compound & space group & method & volume [Å^3/atom] & expt. \\
\hline
calcium mercury nitride (Ca₂HgN) & P3̄m1, #164 & PBEsol & 21.2 & - \\
K2SnCl2F4 & I4/mmm & r²SCAN & 23.2 & - \\
Mg2SiO4 & Cmc21 & HSE06 & 8.7 & Mg2SiO4 (Pnma): volume 10.33 Å³/atom (298 K, diffraction) \\
NaPo & P63/mmc & r²SCAN+rVV10 & 34.5 & - \\
BNaO₄Ti & P6̄c2, #188 & r²SCAN & 11.4 & - \\
barium actinium antimonide (BaAcSb) & I4/mmm, #139 & r²SCAN+rVV10 & 40.7 & - \\
CdLi₂O₄Si & Pmn2₁, #31 & r²SCAN & 10.9 & CdLi2O4Si (Pnma): volume 11.11 Å³/atom (diffraction) \\
cesium mercury scandium iodide (CsHgScI₆) & I4̄, #82 & r²SCAN+rVV10 & 42.7 & - \\
Ra-Au compound Ra₃Au₂ & R3̄m, #166 & r²SCAN & 47.9 & - \\
titanium arsenide (Ti₃As) & Pm3̄n, #223 & r²SCAN & 15.9 & - \\
thallium nickel oxide (TlNiO₃) & R3, #146 & r²SCAN+U & 10.9 & TlNiO3 (P21/c): volume 10.66 Å³/atom (diffraction) \\
palladium platinum phosphide (PdPtP₄) & P1̄, #2 & r²SCAN & 16.6 & - \\